Computed values

Calculations on AsGa4N3 (Pm, No. 6) with DFT-r2SCAN yield a lattice constant a of 5.537 Å, a lattice constant b of 3.370 Å and a lattice constant c of 5.910 Å.
Calculations on Sb_{Pt} (site 3 of 3) in Pt3SSe7Ti (Cm, No. 8) (1 of 6 replaced) with r2SCAN+D3(BJ) (remark: doubtful) yield a lattice constant a of 23.19 Å.
Calculations on Pb_{As} (5-fold site) in As2IrLaPd (P4/nmm, No. 129) (1 of 16 replaced) with DFT-r2SCAN yield a lattice constant a of 4.447 Å, a lattice constant c of 9.876 Å, a mean distance from the doped site to its 5 nearest neighbours of 2.785 Å and a change in volume per atom of 1.485 %.
With DFT-r2SCAN, we obtain for Li_{Zn} in C2Nb4SnZn (P-6m2, No. 187) (1 of 4 replaced) a lattice constant a of 3.197 Å, a lattice constant c of 13.82 Å, a mean distance from the doped site to its 12 nearest neighbours of 3.049 Å and a change in volume per atom of 0.559 %.
Calculations on P substituting for Se in Cu2HfS2Se (P-1) (1 in 4) with DFT-r2SCAN yield a lattice constant a of 3.746 Å, a lattice constant b of 6.682 Å, a lattice constant c of 9.574 Å, a mean distance from the doped site to its 6 nearest neighbours of 2.529 Å and a change in volume per atom of -2.111 %.
Calculations on Co_{Ni} in Ni4YZn8 (C2/m, No. 12) (1 of 8 replaced) with DFT-r2SCAN yield a lattice constant a of 9.805 Å, a lattice constant b of 8.457 Å, a lattice constant c of 4.993 Å, a mean distance from the doped site to its 10 nearest neighbours of 2.508 Å and a change in volume per atom of -0.065 %.
Calculations on F_{S} (site 2 of 6) in Hg2S6TeZn5 (R3m, No. 160) (1 of 18 replaced) with DFT-r2SCAN yield a lattice constant a of 3.962 Å, a lattice constant c of 70.24 Å and a change in volume per atom of 0.866 %.
With DFT-r2SCAN, we obtain for SrMg2Ti2O7 (Imm2) a lattice constant a of 3.959 Å, a lattice constant b of 16.52 Å and a lattice constant c of 4.071 Å.
Calculations on As6BGaIn4 (P1, No. 1) with DFT-r2SCAN yield a lattice constant a of 4.095 Å, a lattice constant b of 8.175 Å and a lattice constant c of 9.343 Å.
Calculations on Pb3Se2Te (P-3m1, No. 164) with DFT-HSE06 yield a lattice constant a of 4.444 Å, a lattice constant c of 10.89 Å, a density of 8.091 g/cm³, a mean distance to the nearest neighbour of 3.120 Å and a shortest distance between two atoms of 3.096 Å.
Experimentally, SnTe (Fm-3m) has a = 6.313 Å (powder X-ray diffraction). Calculations on rock-salt SnTe (Fm-3m, No. 225) with DFT-PBEsol yield a lattice constant a of 6.292 Å.
With r2SCAN+D3(BJ), we obtain for Hf2NbS8Zr (P3m1, No. 156) a lattice constant a of 3.580 Å and a lattice constant c of 23.45 Å.
With DFT-r2SCAN, we obtain for Cl substituting for Te in Cd3ZnS3Te (R3m) (1 in 4) a lattice constant a of 8.330 Å, a lattice constant c of 10.36 Å, a mean distance from the doped site to its 4 nearest neighbours of 2.737 Å and a change in volume per atom of -0.418 %.
Calculations on Bi substituting for Te (site 3 of 3) in In4Ga2Te3Se3 (P3m1) (1 in 9) with r2SCAN+D3(BJ) yield a lattice constant a of 4.067 Å, a lattice constant c of 25.80 Å, a mean distance from the doped site to its 3 nearest neighbours of 2.887 Å and a change in volume per atom of -0.170 %.
With DFT-r2SCAN, we obtain for O_{C} (site 3 of 3) in C6Nb5Ta (R32, No. 155) (1 of 12 replaced) a lattice constant a of 6.399 Å, a lattice constant c of 13.31 Å, a mean distance from the doped site to its 5 nearest neighbours of 2.202 Å and a change in volume per atom of -0.273 %.
With DFT-r2SCAN, we obtain for Bi substituting for Te in AgCu2SbTe4 (I-42m) (1 in 20) a lattice constant a of 6.220 Å, a lattice constant c of 12.25 Å, a mean distance from the doped site to its 4 nearest neighbours of 2.755 Å and a change in volume per atom of 0.239 %.